We ran DFT-PBEsol on Pb5Sn3Rh4 in P-43m, cubic and found that its lowest q = 0 optical phonon frequency ν_opt (minus sign if imaginary) is 48.86 cm^-1.
When TlRbCs2F4 in P2/m, monoclinic is calculated with DFT-HSE06, the computed energy gap is 5.38 eV.
We ran TASK on AuAlSe2 in I-42d and found that its computed energy gap is 1.31 eV.
We ran HISS on CuAcOTe in P4/nmm, tetragonal and found that its computed smallest direct gap is 2.583 eV.
We ran DFT (LDA) on ZrSe3 in P21/m (+3% biaxial strain in the (001) plane) and found that its computed smallest direct gap is 0.808 eV.
When Al2Ga2TeSe2S in Pm is calculated with HSE06+D3(BJ), the computed energy gap is 1.62 eV.
When As2OS2 in P4/nmm, tetragonal is calculated with rVV10, the computed smallest direct gap is 0.435 eV.
When CdI2-type SiS2 in P-3m1, trigonal (biaxially strained by -1.5% in the (0001) plane) is calculated with BEEF-vdW, the E_strained − E_unstrained is 6.565 meV per atom and the direction-averaged in-plane stress σ_ip (positive for tension) is -3.556 GPa.
We ran optB88-vdW on Pb2TeBr2 in R-3m, rhombohedral and found that its lowest q = 0 optical phonon frequency ν_opt (minus sign if imaginary) is 39.50 cm^-1.
When Li2KSb in Amm2, orthorhombic is calculated with DFT (LDA), the average volume per atom is 27.1 Å^3/atom.
When Zn2IrSr in R3m, rhombohedral (ε_biax = -4.5% in the (0001) plane, all other strains zero) is calculated with SevenNet-l3i5 (machine-learned potential), the E_strained − E_unstrained is 69.13 meV per atom and the direction-averaged in-plane stress σ_ip (positive for tension) is -12.07 GPa.
When Lu2PbO4 in Cmcm, orthorhombic is calculated with r²SCAN+rVV10, the ΔH_f is -3.07 eV per atom.
We ran DFT-HSE06 on PtBa4P in P2/m, monoclinic (biaxially strained by -1% in the (010) plane) and found that its computed energy gap is 0.00 eV.
When Ga2AgKS4 in I-42m, tetragonal is calculated with DFT-HSE06, the computed energy gap is 2.14 eV.
We ran DFT-r2SCAN on InKCl3 in R3, rhombohedral (ε_biax = +1% in the (0001) plane, all other strains zero) and found that its mean distance to the closest neighbouring atom is 2.721 angstrom, its d_min(Cl–first shell) is 2.528 angstrom and its longest Cl bond length in the first coordination shell is 2.572 angstrom.
Experiment gives unstrained Cu (Fm-3m) a volume of 11.49 Å³/atom (180 K, diffraction). When Cu (-1% [001] uniaxial strain) is calculated with DFT-PBEsol, the average volume per atom is 11.3 Å^3/atom.